First-principles data

SrSnP, (001)-oriented film, around 9 Å in thickness, indices relative to the ordered structure's axes, outermost Sn exchanged for In; SCAN; valence band maximum below the vacuum level: 4.93 eV
MgGeO3 [C2/m]; HSE06; theoretical band-gap energy: 4.47 eV; vs experimental value: MgGeO3 (Pbca): optical gap 5.68 eV (polycrystal, 295 K, diffuse reflectance)
HfSnO4(100) [P-421m], 7.3 Å thick film; PBEsol; EA: 5.60 eV
MgZn3O4 [Amm2], neutral Mg vacancy, 32-atom cell, from the pure elements; SevenNet-l3i5 (machine-learned potential); E_f: 7.71 eV
SnSi2GeO8 [P2]; MS2 (remark: doubtful: it includes the strain energy of another functional's geometry); ΔE_mix vs. P2 SnGe3O8 and P2 SnSi3O8: 11.07 meV/atom
ordered Ga0.5Al0.5Te [P3m1]; r2SCAN+D3(BJ); heat of formation: -0.43 eV/atom
Y2Sc3N5 [C2/m]; PBEsol; cell volume per atom: 12.4 Å3/atom
GaAl2As2Sb [P3m1]; PET-OMat-S+D3(BJ) (machine-learned potential); heat of formation: -0.23 eV/atom